Calculated properties

hexagonal Ba3CrS5 (P63/mcm) / r²SCAN+rVV10 / site magnetic moment (max.): 2.71 μB / J_s: 0.01 T / abs(P(E_F)): 3 % / min(E_non-FM) − E_FM: -56 meV per magnetic atom; vs measured: Ba3CrS5 (hexagonal, dimerized face-sharing CrS6 chains, P-62c): ordered moment = 1.03 μB (for Cr, 4 K, neutron powder diffraction)
monoclinic MgCrO2 (C2/m) / r²SCAN+U / net magnetization: 0.00 μ_B/atom
hexagonal Mg2PoTe (P-6m2) / r²SCAN+rVV10 / ρ: 5.88 g/cc / ΔE vs. competing phases: 25 meV atom⁻¹ / cohesive energy: 3.00 eV atom⁻¹
RbBaSi4 (C2221) / r²SCAN / net magnetization: 0.00 μ_B/atom
cubic Zr2RuCd (Fm-3m), (100) surface plane / r²SCAN / vacuum work function: 3.61 eV
tetragonal VMnIr2 (P4/mmm) / r²SCAN / site magnetic moment (max.): 3.73 μB / J_s: 0.00 T / abs(P(E_F)): 0.0 % / min(E_non-FM) − E_FM: -97 meV per magnetic atom
monoclinic barium borate (BaB2O4) (P21/c) / r²SCAN+rVV10 / net magnetization: 0.00 μ_B/atom
monoclinic NbVO3(OH) (P21) / r²SCAN+rVV10 / formation energy: -2.41 eV atom⁻¹
rhombohedral Rb3Pb3Bi (R3c) / r²SCAN / atomic volume: 46.8 Å^3/atom
orthorhombic diarsenic trioxide (As2O3) (Fdd2) / r²SCAN+D4 / net magnetization: 0.00 μ_B/atom
orthorhombic Cs2CdTe2 (Ibam) / r²SCAN / formation energy: -1.10 eV atom⁻¹
rhombohedral Zr2FeAl3 (R-3m) / r²SCAN / net magnetization: 0.28 μ_B/atom
rhombohedral V2SbAsO6 (R3) / r²SCAN / ρ: 4.49 g/cc / cohesive energy: 5.19 eV atom⁻¹
pyrargyrite Ag3SbS3 (R3c) / HSE06+D3 / net magnetization: 0.00 μ_B/atom
CaZn2As2 (P-3m1) / r²SCANh / calculated smallest direct band-gap energy E_g,dir: 1.38 eV / ρ: 5.12 g/cc / ΔE vs. competing phases: -100 meV atom⁻¹; vs measured: density = 5.06 g/cm³ (CaAl2Si2 type, X-ray density, X-ray diffraction)
cubic germanium oxide (GeO2) (I213) / GGA-PBE / formation energy: -1.52 eV atom⁻¹; vs measured: GeO2 (hexagonal, P3121): formation enthalpy = -132.6 kcal/mol